[PBE] HfO6Sr2Zr (I4/m, no. 87): theoretical band gap = 4.01 eV
[PBE] CdI2-type Cl2Fe: electronic DOS in a window of about ±0.2 eV centered on the Fermi energy = 0.759 states/eV per atom, mean Fermi speed = 1.592 10⁵ m/s, spin polarisation near the Fermi level = -100 %, highest spin magnetic moment among all atomic sites = 3.522 μ_B [lab value: Cl2Fe (hexagonal, R-3m): ordered moment 4.4 μB (for Fe, neutron diffraction)]
[MACE-MPA-0 (machine-learned potential)] BeCuO2 (I-42d, no. 122) (remark: without LO-TO splitting): highest Γ-point phonon frequency = 647 cm⁻¹
[PBEsol] BaO6PbSn2 (Amm2, no. 38): mean atomic volume = 14.0 Å³/atom
[MACE-MPA-0 (machine-learned potential)] rock-salt ScN (Fm-3m), on the lattice of HfN: G_VRH = 159.1 GPa, isotropic Young's modulus in the Voigt–Reuss–Hill (VRH) scheme = 369.2 GPa, elastic stiffness constant C11 = 365.2 GPa, elastic stiffness constant C12 = 89.42 GPa, elastic stiffness constant C44 = 174.9 GPa, polycrystalline Poisson's ratio ν (Hill average) = 0.161
[PBE] ordered TiGa0.5Al0.5 (Cmmm, no. 65), -0.75% [010] uniaxial strain: d_max from Al to its first coordination shell = 2.830 angstrom, average strain perpendicular to the loading direction = 0.246 %
[r2SCAN] MoNbSi6W (Fmm2, no. 42): mean atomic volume = 13.8 Å³/atom
[r2SCAN] ScPtSb (F-43m), on the lattice of YPtSb: min. optical phonon freq. at Γ (imag. as negative) = 116.9 cm⁻¹
[PBE] KO6Ti2Y (Amm2, no. 38): electron effective mass m* = 1.77 m_e
[PET-MAD-S 1.6 (machine-learned potential)] MoWB8 (C2/m): G_VRH = 280.3 GPa, isotropic Young's modulus in the Voigt–Reuss–Hill (VRH) scheme = 637.0 GPa
[PBEsol] FeSe, nanosheet, both in-plane lattice constants changed by +2% (remark: doubtful): work function = 4.49 eV
[PBE] CuPt-ordered Ga2AsSb (R3m), -1% uniaxial strain along [1-100]: a-axis length = 4.208 angstrom, lattice constant c = 20.79 angstrom, mass per unit volume = 5.219 g/cc, average distance from each atom to its closest neighbor = 2.537 angstrom, minimum first-shell distance around Ga = 2.488 angstrom, d_max from Ga to its first coordination shell = 2.690 angstrom
[PBE+D4] beta-InSe (P6_3/mmc, no. 194), pressurized to 2 GPa: mean atomic volume = 28.0 Å³/atom
[r2SCAN] B4LaRu6Th (P6/mmm, no. 191), (10-10) biaxial strain, ε = -1%: lattice constant c = 6.048 angstrom, mass per unit volume = 10.56 g/cc, average distance from each atom to its closest neighbor = 2.335 angstrom, minimum first-shell distance around Ru = 2.196 angstrom, d_max from Ru to its first coordination shell = 2.206 angstrom, out-of-plane strain ε_⊥ for the (10-10) orientation = 0.849 %
[Tersoff (force field)] ordered Ge0.2Si0.8 (R3m, no. 160), +1% [0001] uniaxial strain: energy relative to the unstrained structure = 1.052 meV atom⁻¹, uniaxial tensile stress (negative in compression) = 1.643 GPa
[PBEsol] Ru3Si3VZr2 (Amm2, no. 38), +1.5% [001] uniaxial strain: mean atomic volume = 14.9 Å³/atom
[PET-OMat-S+D3(BJ) (machine-learned potential)] Al6MoO12 (R-3, no. 148): min. optical phonon freq. at Γ (imag. as negative) = 208.8 cm⁻¹
[PBE] BaHf2O6Pb (P4/mmm, no. 123): theoretical band gap = 3.53 eV
[revPBE] Hf3TiO8 (P-42m), on the lattice of Hf3ZrO8: electron effective mass m* = 2.36 m_e
[PET-MAD-S 1.6 (machine-learned potential)] Al2Ga3InN6 (Cm, no. 8), +1% equibiaxial strain in (001), other strain components zero: energy relative to the unstrained structure = 3.102 meV atom⁻¹, average in-plane stress (σ_xx + σ_yy)/2 (tensile > 0) = 4.189 GPa
[r2SCAN+D4] ordered GaSe0.875S0.125 (Pm, no. 6): theoretical band gap = 1.46 eV
[SevenNet-l3i5 (machine-learned potential)] Ag3Pt (Pm-3m): mean atomic volume = 17.3 Å³/atom
[r2SCAN] β-ErH2 (Fm-3m): mean atomic volume = 11.4 Å³/atom [lab value: volume 11.20 Å³/atom (diffraction)]
[SevenNet-0 (machine-learned potential)] pyrite-type PdS2: mean atomic volume = 17.3 Å³/atom [lab value: PdS2 (Pbca): volume 18.99 Å³/atom (diffraction)]